Compound, Symmetry, System, Method, Remark, Result, experiment
skippenite (Bi2Se2Te), R-3m, -, HSE03, -, theoretical maximum gap around the Fermi energy 0.878 eV; theoretical highest occupied to lowest unoccupied eigenvalue gap 0.878 eV, "Bi2Se2Te (alloy, R-3m): band gap 0.25 eV (ARPES at 10-80 K)"
CdSn5O6, Pm, "sheet, 2 layers", DFT-LDA, doubtful, valence band maximum below the vacuum level 4.3 eV, -
Mo1 S5 Se1 W2, -, "Br_S (site 4 of 5) in a sheet, 1 out of 15", HSE06@PBE, doubtful, valence band maximum below the vacuum level 4.7 eV, -
Se1 Te1 Zr1, P3m1, "Se_Zr×, 27 atoms per supercell", PBE+D3(BJ), -, average displacement of first-nearest-neighbor atoms away from the defect site 0.059 Å; largest displacement of a host atom 0.228 Å, -
Al3 As3 In1 P1, Pm, -, DFT (PBEsol), -, ω_max(Γ) of the simulation cell 412.2 1/cm, -
(1 0 0)-oriented Si1 Sn1 surface, Ama2, "d_slab = 4.2 Å, hydrogen termination", DFT (PBEsol), -, electron affinity (EA) 3.2 eV, -
(1 0 0)-oriented C1 K1 surface, Immm, thickness t = 11.7 Å, PET-OMat-S (machine-learned potential), -, surface formation energy 0.3 J/m², -
(1 1 0)-oriented zircon-type ZrSiO4 surface, -, thickness t = 7.1 Å, PBE0@PBE, -, electron affinity (EA) 2.6 eV, -
Ga6 N1 P5, Cm, "Sn_Ga (site 2 of 4), 1 out of 18", DFT-LDA, doubtful: it includes the strain energy of another functional's geometry, substitutional energy 0.9 eV, -
Au2O3, Fdd2, -, r2SCAN meta-GGA, -, V/N 13 Å³/atom, volume 12.95 Å³/atom (diffraction)
(0 0 1)-oriented As2 Cu1 O8 Zn2 surface, P-1, thickness t = 6.3 Å, r²SCAN+D3(BJ), -, net magnetic moment μ 0.1 μB per atom, -
Mo1 N2 Ti1, P-6m2, "C_N, doped with 12.5% carbon and biaxially strained by +0.8% in the (0001) plane", DFT-LDA, -, average DOS within approximately ±0.4 eV of the Fermi level 0.388 states/eV per atom, -
Bi1 Sb1 Te3, P2_1/m, "two-dimensional structure, thickness 1 layer", r²SCAN+D3(BJ), -, electron affinity (EA) 4.2 eV, -
Co1 Ni1 Si6 Ti1, P3m1, "Ge_Si (next to 3 Co, 6 Si and 1 Ti), 1 out of 24", DFT (PBEsol), -, average DOS within approximately ±0.4 eV of the Fermi level 0.306 states/eV per atom, -
Cu1 Se1, P4/nmm, "two-dimensional structure, thickness 1 layer", PBE+D3(BJ), -, average DOS within approximately ±0.2 eV of the Fermi level 0.636 states/eV per atom, -
diamond (C), -, -, HSE06@PBE, -, theoretical band gap E_g 5.3 eV, "band gap 5.3 eV (diamond, 298 K)"